Simulation summary

orthorhombic SnGeSiCO$_8$ (Imm2) was studied in HSE06, where its theoretical band gap equals 3.87 eV.

Within PBE, C14 Laves phase ZrRu$_2$ (pressure: 4.5 GPa) is found to have an average DOS within approximately ±0.4 eV of the Fermi level of 1.028 states/eV per atom.

Within PET-OMAD-S (machine-learned potential), In3Ga4P7 (R3m) is found to have a formation energy of -0.29 eV atom⁻¹.

rock-salt CsBr (Fm-3m) (at 1 GPa) was studied in PBE, where its V/N equals 46.7 A^3/atom.

WMoS4 (Cm) (-2.4% biaxial strain in the (100) plane) was studied in GFN1-xTB (tight binding), where its V/N equals 16.5 A^3/atom.

SrTiO3 (P63/mmc) (+3.6% biaxial strain in the (0001) plane) was studied in rigid-ion Morse (force field), where its V/N equals 13.3 A^3/atom. In experiments on unstrained SrTiO3 (Pm-3m), the volume is 11.91 Å³/atom (diffraction).

trigonal Au$_3$Cu$_3$Sn$_5$Bi (P3m1) was studied in LAK, where its average DOS within approximately ±0.4 eV of the Fermi level equals 0.340 states/eV per atom.

CuIn2 (P-3m1) (at 2 GPa) was studied in PBEsol, where its V/N equals 19.4 A^3/atom.

Within PBE, orthorhombic Pt$_7$FeNi$_8$ (Fmmm) is found to have a net spin moment of 0.68 Bohr magnetons per atom.

Within PBEsol, tetragonal MgLaScO$_4$ (I4mm) (at the lattice parameters of MgLaLuO$_4$) (remark: doubtful) is found to have a directionally averaged hole effective mass (harmonic mean) of 1.850 m_0.

Within r2SCAN, orthorhombic GeIn$_2$S$_2$Te$_2$ (Imm2) is found to have a V/N of 26.2 A^3/atom.

hexagonal Dy$_2$LaCo$_{13}$Si$_2$ (P6/mmm) was studied in PBE, where its formation energy equals -0.22 eV atom⁻¹.

TiOSe (F-43m) was studied in MACE-MPA-0 (machine-learned potential), where its formation energy equals -1.20 eV atom⁻¹.

MgNi4O6 (Cmcm) was studied in PBE+U, where its maximum local spin moment equals 1.660 Bohr magnetons.

hexagonal LaFe$_3$Si$_2$ (P6/mmm) ((0001) plane strained biaxially by -2.4%) was studied in PBE, where its average DOS within approximately ±0.4 eV of the Fermi level equals 0.850 states/eV per atom, its maximum local spin moment equals 1.581 Bohr magnetons and its mean biaxial stress (tension positive) equals -6.197 GPa.

SnSi5 (I-4m2) was studied in GFN1-xTB (tight binding), where its V/N equals 23.4 A^3/atom.

Within rVV10, monoclinic zirconium diselenide (P2$_1$/c) (remark: doubtful: it includes the strain energy of another functional's geometry) is found to have an E − E(Pca21) of -29.34 meV/atom.

tetragonal TiReFeIr (P4mm) was studied in LDA (remark: doubtful), where its net spin moment equals 0.24 Bohr magnetons per atom.

Within revTPSS, trigonal PbMgSeTe (P3m1) (pressure: 1.5 GPa) is found to have a directionally averaged hole effective mass (harmonic mean) of 0.453 m_0.

Within GFN1-xTB (tight binding), Sn5Ge3 (P-43m) (-1.2% biaxial strain in the (001) plane) is found to have a strain energy E$_s$ of 1.827 meV/atom and a mean biaxial stress (tension positive) of -0.815 GPa.

Within PBE, monoclinic ordered Hf$_{0.5}$Ti$_{0.5}$B (P2$_1$/m) ((001) plane strained biaxially by -0.5%) is found to have a unit-cell parameter a of 4.741 Å, a cell parameter along the b axis of 3.132 Å, a lattice parameter c of 6.388 Å, a density ρ of 8.687 g/cc, an average nearest-neighbor distance of 2.137 Å and a shortest B–X distance (X in the first shell) of 1.846 Å.

orthorhombic Ca$_2$BiNbO$_6$ (Pmm2) was studied in MACE-MPA-0 (machine-learned potential), where its formation energy equals -2.47 eV atom⁻¹.

Within optB88-vdW, monoclinic ordered Mg$_{0.5}$Zn$_{0.5}$SiO$_3$ (Cm) (uniaxial strain ∥ [010]: +1%) is found to have an electron band mass of 0.39 m_0.

wurtzite aluminum arsenide ((0001) plane strained biaxially by +1.5%) was studied in PBEsol, where its unit-cell parameter a equals 4.068 Å, its lattice parameter c equals 6.541 Å, its density ρ equals 3.610 g/cc, its average nearest-neighbor distance equals 2.472 Å, its shortest Al–X distance (X in the first shell) equals 2.472 Å and its longest Al bond length in the first coordination shell equals 2.481 Å. When unstrained AlAs (cubic, F-43m) is measured, the density is 3.76 g/cm³ (300 K).

cubic V$_6$SiAs (Pm-3) (uniaxial strain ∥ [001]: -1%) was studied in r2SCAN, where its theoretical band gap equals 0.00 eV.

Within PBEsol, LuYAl2O6 (Pmma) (Pmma order with 67% unlike pairs) is found to have an electron band mass of 0.76 m_0.

Within HSE06, rhombohedral Mn$_2$Se$_3$ (R-3c) (at the lattice parameters of Mn$_2$S$_3$) is found to have a theoretical band gap of 0.00 eV.

trigonal SrAl$_2$Ga$_2$ (P-3m1) was studied in r2SCAN, where its V/N equals 24.0 A^3/atom.

Within PBE, WZ gallium arsenide (uniaxial strain ∥ [0001]: +3.6%) (remark: without LO-TO splitting) is found to have a highest phonon wavenumber at q = 0 (without LO–TO splitting) of 253 cm^-1. Measurements on GaAs (P63mc) find a highest zone-centre phonon of 267 cm⁻¹ (nanostructure, Raman scattering at room temperature).

zinc telluride ((111) in-plane biaxial strain of +2%, no out-of-plane cell relaxation) was studied in PBE, where its average nearest-neighbor distance equals 2.696 Å, its shortest Zn–X distance (X in the first shell) equals 2.696 Å and its longest Zn bond length in the first coordination shell equals 2.718 Å.

Within PET-OMat-S (machine-learned potential), hexagonal zinc sulfide (P6$_3$/mmc) is found to have an E − E(R3m) of 343.4 meV/atom.

rhombohedral IrV$_2$RuO$_6$ (R3) was studied in PET-OMat-S (machine-learned potential), where its Voigt–Reuss–Hill shear modulus equals 40.62 GPa, its Hill-averaged Young's modulus equals 114.4 GPa, its C$_{11}$ equals 230.8 GPa, its C$_{12}$ equals 200.0 GPa, its C$_{13}$ equals 193.3 GPa and its C$_{33}$ equals 238.2 GPa.